First-principles data

PET-OMAD-S (machine-learned potential) run on Al3Ga3Y2N8 (space group No. 6) finished: volume = 12.0 Å³/atom
GFN1-xTB (tight binding) run on GeSi4C5 (space group No. 119), -1.2% uniaxial strain along [110] finished: energy relative to the unstrained cell = 1.224 meV/atom, uniaxial stress, positive in tension = -2.825 GPa
GW (G0W0@PBE) run on Li2NaH3 (space group No. 164), +2% uniaxial strain along [11-20], other dimensions held finished: calculated smallest direct gap = 5.849 eV
PET-MAD-S 1.6 (machine-learned potential) run on Bi2YO4Cl (space group No. 123), +1.5% uniaxial strain along [001] finished: volume = 16.9 Å³/atom; vs measured: unstrained Bi2YO4Cl (P4/mmm): volume = 16.46 Å³/atom (diffraction)
DFT-PBEsol run on NiPtCoFe (space group No. 25) finished: volume = 11.9 Å³/atom
DFT-PBE run on Sn2Ge3Te5 (space group Cm), +2.4% biaxial strain in the (001) plane finished: volume = 30.5 Å³/atom
HSEsol run on cubic dirubidium hexafluoromanganate, +0.8% biaxial strain in the (111) plane finished: calculated band gap = 5.57 eV
DFT-PBEsol run on AuCuBrI (space group No. 25), at 3 GPa finished: volume = 25.6 Å³/atom
PET-OMat-S (machine-learned potential) run on K6PAs (space group No. 187) finished: bulk modulus = 13 GPa
DFT-PBEsol run on ZnHg4Se5 (space group No. 160) finished: volume = 27.6 Å³/atom
DFT-HSE06 run on MoHfLi2O6 (space group No. 146), +0.8% biaxial strain in the (0001) plane finished: calculated band gap = 4.54 eV
DFT-r2SCAN run on Au4Ru (space group No. 166), +1.5% biaxial strain in the (0001) plane, other dimensions held finished: calculated band gap = 0.00 eV
DFT (LDA) run on 27R-SiC (space group R3m), +1% uniaxial strain along [1-100] finished: calculated band gap = 1.97 eV; vs measured: unstrained SiC (6H, P63mc): band gap = 3.02 eV
PBE+D3 run on kyanite (Al2SiO5) (space group No. 2) finished: volume = 9.3 Å³/atom; vs measured: volume = 9.17 Å³/atom (298 K, diffraction)
DFT-PBE run on Sc3AlN4 (space group C2/m), +2.25% shear strain between [100] and [010] finished: hole mass (harmonic mean over directions) = 0.410 m_e, energy relative to the unstrained cell = 2.137 meV/atom, shear stress = 2.837 GPa
DFT-PBEsol run on PbCs4Cl6 (space group No. 167), -2.4% biaxial strain in the (11-20) plane, other dimensions held finished: calculated band gap = 4.15 eV; vs measured: unstrained PbCs4Cl6 (R-3c): optical gap = 4.32 eV (polycrystal, optical absorption)